{"formula": "orthorhombic In3PAsSb", "sg": "Imm2, #44", "case": "(001) plane strained biaxially by +1.5%", "xc": "GGA-PBE", "strain energy [meV/atom]": 2.455, "direction-averaged in-plane stress σip (positive for tension) [GPa]": 0.949}
{"formula": "orthorhombic In2AlN3", "sg": "Imm2, #44", "case": "-1.2% [001] uniaxial strain", "xc": "HSE06@PBE", "calculated Eg^dir [eV]": 1.609}
{"formula": "cubic titanium monotelluride", "sg": "Fm-3m, #225", "xc": "WC", "remark": "not the ground state", "magnetization M [Bohr magnetons per atom]": 0.59}
{"formula": "orthorhombic Mg2Hg3Te5", "sg": "Imm2, #44", "xc": "PBEsol0", "calculated E_gap [eV]": 1.61}
{"formula": "monoclinic NaLiVO2", "sg": "Cm, #8", "xc": "MACE-MPA-0 (machine-learned potential)", "polycrystalline shear modulus in the Voigt-Reuss-Hill approximation [GPa]": 19.72, "VRH-averaged elastic modulus E [GPa]": 51.20, "VRH Poisson's ratio": 0.299, "longitudinal sound velocity vl (polycrystalline) [km s⁻¹]": 5.023, "shear sound speed (polycrystalline) [km s⁻¹]": 2.692, "ΘD (elastic) [K]": 373.3}
{"formula": "cubic zirconium nitride", "xc": "revPBE", "DOS within ~0.2 eV of EF [states/eV per atom]": 0.341, "average vF [10⁵ m/s]": 10.05}
{"formula": "quartz-type beryllium fluoride", "sg": "P3_121, #152", "case": "[11-20], [0001] shear strain component = +2.25%", "xc": "GGA-PBE", "remark": "doubtful", "hole effective mass mh* harmonically averaged over directions [m₀]": 6.272}
{"formula": "tetragonal Ge3NbO8", "sg": "P-4m2, #115", "xc": "GGA-PBEsol", "E_form [eV atom⁻¹]": -1.78}
{"formula": "FeNbSe4", "case": "two-dimensional structure", "xc": "vdW-DF", "electron work function [eV]": 4.87}
{"formula": "orthorhombic Sn3Ge3Si4", "sg": "Imm2, #44", "xc": "r2SCAN meta-GGA", "calculated E_gap [eV]": 0.00}
{"formula": "monoclinic MnVAs2Br2", "sg": "Pm, #6", "xc": "GGA-PBEsol", "largest local magnetic moment (spin contribution) [μB]": 2.953}
{"formula": "PtTe", "sg": "R-3m", "case": "+3% uniaxial strain along [1-100]", "xc": "r2SCAN+rVV10", "calculated E_gap [eV]": 0.00, "experiment": "unstrained PtTe (R-3m): band gap = 0 eV (a metal, no gap)"}
{"formula": "CoFe", "sg": "P-6m2", "case": "+2% uniaxial strain along [0001]", "xc": "GGA-PBE", "remark": "doubtful", "unit-cell edge length a [angstrom]": 2.453, "c lattice constant [angstrom]": 4.009, "density [g/cc]": 9.120, "mean nearest-neighbour distance [angstrom]": 2.453, "d_min(Fe–first shell) [angstrom]": 2.453, "first-shell Fe bond distance (max.) [angstrom]": 2.454, "experiment": "unstrained CoFe (phase not stated): density = 8031 kg/m³, or 8.031 g/cm³"}
{"formula": "trigonal TaSi2CGe2", "sg": "P3m1, #156", "xc": "revPBE", "DOS within ~0.2 eV of EF [states/eV per atom]": 0.480}
{"formula": "TiTaCo8Cu2", "sg": "R3m", "case": "-3% uniaxial strain along [0001], other dimensions held", "xc": "vdW-DF-C09", "DOS within ~0.4 eV of EF [states/eV per atom]": 1.253, "spin polarisation in the vicinity of the Fermi level [%]": -43.17, "largest local magnetic moment (spin contribution) [μB]": 0.910}
{"formula": "51R-silicon carbide", "case": "+1.5% [0001] uniaxial strain, lateral dimensions fixed", "xc": "r2SCANh", "calculated Eg^dir [eV]": 4.133, "experiment": "unstrained SiC (cubic, F-43m): smallest direct gap = 6.0 eV (300 K)"}
{"formula": "L12 TiPd3", "sg": "Pm-3m, #221", "xc": "GGA-PBE", "VRH Poisson's ratio": 0.291, "longitudinal sound velocity vl (polycrystalline) [km s⁻¹]": 5.422, "shear sound speed (polycrystalline) [km s⁻¹]": 2.944, "ΘD (elastic) [K]": 395.7}
{"formula": "tetragonal NaMnAs", "sg": "P4/nmm, #129", "xc": "TASK", "effective mass of electrons [m₀]": 1.61}
{"formula": "hexagonal In2NP", "sg": "P-6m2, #187", "xc": "rev-vdW-DF2", "density [g/cc]": 5.295, "mean nearest-neighbour distance [angstrom]": 2.331, "unit-cell edge length a [angstrom]": 4.037, "c lattice constant [angstrom]": 6.102, "In-site bond length averaged over the 3 nearest neighbours [angstrom]": 2.331}
{"formula": "monoclinic NiAuIn2", "sg": "P2/m, #10", "xc": "r2SCAN meta-GGA", "remark": "doubtful: it includes the strain energy of another functional's geometry", "E_form [eV atom⁻¹]": -0.21}
{"formula": "rhombohedral CdZnTe2", "sg": "R3m, #160", "xc": "GGA-PBE", "calculated E_gap [eV]": 0.58}
{"formula": "tetragonal MoGaAs", "sg": "I4mm, #107", "xc": "PET-OMAD-S (machine-learned potential)", "K0 [GPa]": 157}
{"formula": "tetragonal NbCuCo2", "sg": "P4/mmm, #123", "xc": "SevenNet-0 (machine-learned potential)", "remark": "doubtful: it relaxed to a cell whose proportions differ from the given one's by over 8%", "V/N [A^3/atom]": 12.5}
{"formula": "trigonal AgCoNiAl3", "sg": "P3m1, #156", "xc": "GGA-PBE", "density [g/cc]": 6.322, "mean nearest-neighbour distance [angstrom]": 2.490, "unit-cell edge length a [angstrom]": 4.182, "c lattice constant [angstrom]": 5.316, "Ag-site bond length averaged over the 8 nearest neighbours [angstrom]": 2.638}